Computed values

Calculations on Ge1 O8 Si3 (space group C2, No. 5) with SevenNet-0 (machine-learned potential) yield a cell volume per atom of 15 Å^3/atom. With MACE-MPA-0 (machine-learned potential), we obtain for PbSi4CGe4 (space group Imm2) a cell volume per atom of 21 Å^3/atom. With rev-vdW-DF2, we obtain for Ge2 S1 Se1 (space group Pmn2<sub>1</sub>, No. 31) a computed minimum direct band gap of 1.018 eV. Measurements on Ge2 S1 Se1 (alloy, Pnma) find a smallest direct gap of 1.38 eV (polarised absorption and photoreflectance). Calculations on Sb1 Sc1 Se2 Te1 (space group R3m, No. 160) with PET-OMAD-S+D3(BJ) (machine-learned potential) yield an enthalpy of formation of -0.8 eV atom⁻¹. Calculations on LiAsO3 (space group R-3c) with PBEsol yield an electron effective mass of 0.41 mₑ. Calculations on Mo1 Se6 Ta3 (space group R3, No. 146) with PBE (remark: doubtful: it includes the strain energy of another functional's geometry) yield an enthalpy of formation of -0.4 eV atom⁻¹. Calculations on RuIr2NbO8 (space group Imm2) with RPBE yield a density of states N(E) averaged over approximately E<sub>F</sub> ± 0.4 eV of 0.409 states/eV per atom. With LAK, we obtain for C1 V4 (space group Pm-3m, No. 221) (remark: doubtful: it includes the strain energy of another functional's geometry) an enthalpy of formation of -0.2 eV atom⁻¹. Calculations on wurtzite CdTe with WC yield a minimum optical phonon frequency ω<sub>min</sub> at the Γ point (imaginary modes negative) of 25.53 cm^-1. Calculations on Cd2 Mg2 S1 Se1 Te2 (space group Pmm2, No. 25) (biaxially strained by +0.5% in the (001) plane) with PBE yield an electron effective mass of 0.14 mₑ. Calculations on VMoN2 (space group R-3m) with r²SCAN yield a density of states N(E) averaged over approximately E<sub>F</sub> ± 0.2 eV of 0.795 states/eV per atom and a mean Fermi velocity ⟨v<sub>F</sub>⟩ of 3.985 10⁵ m/s. Calculations on Nb1 O8 Ru3 (space group R-3, No. 148) (-1.2% uniaxial strain parallel to [1-100]) with PBE yield a density of states N(E) averaged over approximately E<sub>F</sub> ± 0.4 eV of 0.675 states/eV per atom, a strain energy of 1.506 meV per atom and a uniaxial normal stress (compression negative) of -3.719 GPa.